Computed values

According to DFT (PBEsol), the neutral P vacancy (site 4 of 4) in AsIn6P4Sb (space group C2, #5) (36-atom cell) (remark: doubtful) has a total magnetization of the cell of 0.144 μ_B and a maximum local spin moment of 0.008 μ_B. At the DFT (r2SCAN) level, a neutral Sr interstitial in Ga2GeSr2 (space group C2/m, #12) (30-atom cell, from the pure elements) shows a formation energy of 1.98 eV. At the DFT (PBEsol) level, the (010) surface of Ga4AlAs5 (space group Cm) (6.0 Å film) shows an electron affinity χ of 4.92 eV. According to r2SCAN+rVV10, a sheet of TlAsS2 (space group P-1) (2 layers) has a cleavage energy of 0.42 J m-2. At the vdW-DF2 level, a neutral Cu-on-Al antisite defect (5-fold site) in Al3CuLa2Zn4 (space group P-4m2, #115) (30-atom cell, from the pure elements) (remark: doubtful: it includes the strain energy of another functional's geometry) shows a formation energy of 0.30 eV. According to r2SCAN+D3(BJ)-ATM, Ba2LaO6Ru (space group Fm-3m, #225) (remark: not the ground state) has a maximum local spin moment of 1.816 μ_B. As measured, Ba2LaO6Ru (P-1) has an ordered moment of 1.96 μB (powder, for Ru, neutron diffraction). According to DFT (PBEsol), the (110) surface of LiMgPtSb (space group F-43m) (4.6 Å film) has a N(E) within ~0.2 eV of E_F of 0.358 states/eV per atom. According to DFT (PBEsol), CaCdO6TeZn (space group R3, #146) has a ΔE_f of -1.65 eV atom⁻¹. According to r2SCAN+SOC, BLaPtRh2 (space group P2/m, #10) has a N(E) within ~0.4 eV of E_F of 0.232 states/eV per atom. According to DFT (r2SCAN), a Te-for-Sb substitution in Ca3InNSb2 (space group Immm, #71) (1 in 10) has a N(E) within ~0.4 eV of E_F of 0.105 states/eV per atom. At the DFT (PBEsol) level, the Fe4Mn3 (110) surface (space group C2/m, #12) (7.6 Å film) shows a net spin moment of 1.64 Bohr magnetons per atom. According to DFT (r2SCAN), a Si-for-Ge substitution in GeS2 (space group I-42d, #122) (1 in 16) has an a of 5.672 Å, a length of lattice vector c of 8.992 Å, an average distance from the dopant site to its 4 nearest neighbors of 2.137 Å and a lattice volume change on a per-atom basis of -0.497 %. According to WC, the Cd2MgSe2Te (11-20) surface (space group P3m1, #156) (8.7 Å film) (remark: doubtful: it includes the strain energy of another functional's geometry) has a surface energy σ of 0.35 J m-2. According to r2SCAN+SOC, the neutral Si vacancy in PtSiTi (space group P63mc, #186) (36-atom cell) has a N(E) within ~0.4 eV of E_F of 0.431 states/eV per atom. At the DFT (r2SCAN) level, B4YZr (space group P6/mmm, #191) shows a V/N of 11.1 Å^3/atom. At the DFT (r2SCAN) level, the ClFRb (001) surface (space group I4/mmm, #139) (9.2 Å film) shows a surface energy σ of 0.21 J m-2. According to DFT (r2SCAN), AuC2CuV4 (space group P-6m2, #187) has an a of 2.902 Å and a length of lattice vector c of 13.00 Å. According to r2SCAN+D3(BJ), an atomically thin sheet of Mo2S10W3 (space group Cm, #8) (2 layers) (remark: doubtful) has an electron affinity χ of 4.17 eV. According to BEEF-vdW, Ir4RuSc6 (space group Immm, #71) has a ΔE_f of -0.87 eV atom⁻¹. At the vdW-DF2 level, Ba2CuGe2O7 (space group P-421m, #113) (remark: doubtful: it includes the strain energy of another functional's geometry) shows a ΔE_f of -2.19 eV atom⁻¹. At the DFT (LDA) level, Br substituting for Te (next to 2 Sb and 1 Y) in K2YSbTe4 (space group P2/m) (1 in 16) shows a computed largest spacing between adjacent energy levels near the Fermi level of 1.056 eV and a computed energy gap between occupied and unoccupied states of 0.000 eV. At the hybrid DFT (HSE06) level, BiNaO8W2 (space group C2/m, #12) shows a V/N of 13.6 Å^3/atom. At the rVV10 level, the (0001) surface of U2N3 (space group P-3m1) (5.7 Å film) shows a net spin moment of 0.60 Bohr magnetons per atom. At the DFT (PBEsol) level, a neutral O interstitial in TaCuAl6 (space group P4/mmm) (32-atom cell, from the pure elements) shows a formation energy of -3.16 eV.